DFT results

crystal, symmetry, expt., method, atomic volume [Å³/atom]
Cs2KYF6, "Fm-3m, #225", volume = 21.06 Å³/atom (diffraction), DFT (PBE), 22
Mo2Ni3Si, "R-3m, #166", -, DFT (r2SCAN), 12
LaCCl, "C2/m, #12", -, r2SCAN+rVV10, 23
scandium arsenate, "P2/c, #13", -, DFT (r2SCAN), 10
B4O5F2, "P1, #1", -, r2SCAN+rVV10, 11
Rb2PtAs2, "P2_1/c, #14", -, DFT (r2SCAN), 40
Mg3Co5Ni4B6, P2, -, DFT (r2SCAN), 10
MgGa2As2, "R-3m, #166", -, r2SCAN+rVV10, 21
CsTiF5, "Immm, #71", -, DFT (r2SCAN), 17
ThCoP, "P6_3/mmc, #194", -, DFT (r2SCAN), 18
Cs3IrO5, "I4/mcm, #140", -, DFT (r2SCAN), 23
Ca2EuSiO5, "P4mm, #99", -, DFT (r2SCAN), 12
Fe2Si3, "P-4c2, #116", -, DFT (r2SCAN), 12
Hf4Os7Si6, Im-3m, -, DFT (PBE), 15
CrV2O4, "I4_1/amd, #141", -, r2SCAN+U, 11
WIrPt, "Pnma, #62", -, DFT (r2SCAN), 15
NaB2AsO6, I41/a, -, DFT (r2SCAN), 11
K2VBr4, "Pbam, #55", -, DFT (PBE), 32
Li7V2F11, "C2/m, #12", -, r2SCAN+U, 10
RbAg2As, "I4_1/amd, #141", -, r2SCAN+rVV10, 32
CoGeTe, "P2_1/c, #14", -, DFT (r2SCAN), 18
Mn2FeGe3, "Cmmm, #65", -, DFT (r2SCAN), 15
Na4ClF5, R-3m, -, r2SCAN+rVV10, 13
LiCr2O5, "C2/c, #15", -, r2SCAN+U, 11
RaPtO3, C2/m, -, vdW-DF3-opt2, 16
LiV3O4, "P-1, #2", -, DFT (r2SCAN), 9
LaCl2F, P63/mmc, -, optB86b-vdW, 24
Co2AsO6, C2/m, -, r2SCAN+U, 11
Lu2Hf3O9, "P1, #1", -, DFT (PBE), 12
Tl4GeS4, "Cc, #9", volume = 27.51 Å³/atom (diffraction), DFT (r2SCAN), 29
cesium tetrafluoroaurate, "I4/mcm, #140", -, DFT (r2SCAN), 22
Tl3TaS4, "P-43m, #215", Tl3TaS4 (I-43m): volume = 28.20 Å³/atom (diffraction), HSEsol, 35